DFT (PBEsol) predicts that hexagonal manganese selenide MnSe in P63/mmc, #194 (at 4 GPa) (remark: not the ground state; without LO-TO splitting) has a highest optical phonon frequency at Γ of 223 cm-1.
GFN1-xTB (tight binding) predicts that orthorhombic In3PAs2 in Pmm2, #25 (+1% biaxial strain in the (001) plane) (remark: without LO-TO splitting) has a highest optical phonon frequency at Γ of 333 cm-1.
GFN1-xTB (tight binding) predicts that a sheet of MoSe2 (-1% biaxial strain in its plane) (remark: without LO-TO splitting) has a highest optical phonon frequency at Γ of 306 cm-1.
DFT (PBEsol) predicts that VBO3 in R-3c (on the lattice of CrBO3) (remark: without LO-TO splitting) has a highest optical phonon frequency at Γ of 1209 cm-1.
DFT (PBE) predicts that cadmoselite (CdSe) (-0.75% biaxial strain in the (0001) plane) (remark: without LO-TO splitting) has a highest optical phonon frequency at Γ of 174 cm-1.
PET-MAD-S 1.6+D3(BJ) (machine-learned potential) predicts that Ga4TeSe2S in P3m1 (remark: without LO-TO splitting) has a highest optical phonon frequency at Γ of 325 cm-1.
Experimentally, unstrained Cs2SnCl6 (vacancy-ordered double perovskite, Fm-3m) has a highest zone-centre phonon of 308 cm⁻¹ (powder, Raman spectroscopy). PET-OMAD-S (machine-learned potential) gives vacancy-ordered double perovskite Cs2SnCl6 in Fm-3m (-2% biaxial strain in the (110) plane) (remark: without LO-TO splitting) a highest optical phonon frequency at Γ of 298 cm-1.
SevenNet-0 (machine-learned potential) predicts that hexagonal tungsten aluminum nitride W2AlN3 in P-6m2, #187 (remark: without LO-TO splitting) has a highest optical phonon frequency at Γ of 651 cm-1.
MACE-MPA-0 (machine-learned potential) predicts that tetragonal manganese zinc gallium carbide Mn6ZnGaC2 in P4/mmm, #123 (remark: without LO-TO splitting) has a highest optical phonon frequency at Γ of 607 cm-1.
SevenNet-l3i5 (machine-learned potential) predicts that orthorhombic Cs2Pt3S2Se2 in Fmm2, #42 (+3% uniaxial strain along [100]) (remark: without LO-TO splitting) has a highest optical phonon frequency at Γ of 306 cm-1.
PET-OMat-S (machine-learned potential) gives rhombohedral TiSiC2 in R3m, #160 (remark: without LO-TO splitting) a highest optical phonon frequency at Γ of 733 cm-1.
In experiments on H2NiO2 (P-3m1), the highest zone-centre phonon is 3636 cm⁻¹ (beta, brucite type, powder, 300 K, FTIR transmission). rev-vdW-DF2 gives trigonal H2NiO2 in P-3m1, #164 (remark: without LO-TO splitting) a highest optical phonon frequency at Γ of 3596 cm-1.
In the lab, unstrained WSe2 (P63/mmc) shows a highest zone-centre phonon of 310 cm⁻¹ (resonant Raman scattering). GFN1-xTB (tight binding) gives 2H-WSe2 (-3.6% biaxial strain in the (0001) plane) (remark: without LO-TO splitting) a highest optical phonon frequency at Γ of 323 cm-1.
SevenNet-l3i5 (machine-learned potential) predicts that rhombohedral IrCo3GeSi3 in R3, #146 (at 1.5 GPa) (remark: without LO-TO splitting) has a highest optical phonon frequency at Γ of 402 cm-1.
PET-OMAD-S+D3(BJ) (machine-learned potential) predicts that monoclinic cadmium zinc chloride CdZnCl4 in C2/m, #12 (remark: without LO-TO splitting) has a highest optical phonon frequency at Γ of 250 cm-1.
PET-OMat-S (machine-learned potential) predicts that tetragonal Ga2PAs in P-4m2, #115 (on the lattice of In2PAs) (remark: without LO-TO splitting) has a highest optical phonon frequency at Γ of 249 cm-1.
revPBE predicts that cubic ZnPdAl2 intermetallic in Fm-3m, #225 (remark: without LO-TO splitting) has a highest optical phonon frequency at Γ of 223 cm-1.
PET-OMAD-S (machine-learned potential) gives trigonal scandium yttrium gallium nitride ScYGaN3 in P3m1, #156 (remark: without LO-TO splitting) a highest optical phonon frequency at Γ of 627 cm-1.
GFN1-xTB (tight binding) predicts that monoclinic Ga2Al2SbAs3 in Cm, #8 (remark: without LO-TO splitting) has a highest optical phonon frequency at Γ of 326 cm-1.
PET-MAD-S 1.6+D3(BJ) (machine-learned potential) gives orthorhombic InGaPAs in Pmm2, #25 (+1% biaxial strain in the (100) plane) (remark: without LO-TO splitting) a highest optical phonon frequency at Γ of 320 cm-1.
In experiments on Si (diamond cubic, Fd-3m), the highest zone-centre phonon is 520 cm⁻¹ (single crystal, micro-Raman). DFT (PBE) gives Si-II (remark: without LO-TO splitting) a highest optical phonon frequency at Γ of 332 cm-1.
DFT (PBE) predicts that cubic GeHfO4 in F-43m, #216 (remark: without LO-TO splitting) has a highest optical phonon frequency at Γ of 1006 cm-1.
PET-OMat-S (machine-learned potential) gives orthorhombic CrB (+1% uniaxial strain along [010]) (remark: without LO-TO splitting) a highest optical phonon frequency at Γ of 823 cm-1.
PET-OMAD-S (machine-learned potential) gives tetragonal Ba2GaSbO6 in P4/mmm, #123 (remark: without LO-TO splitting) a highest optical phonon frequency at Γ of 642 cm-1.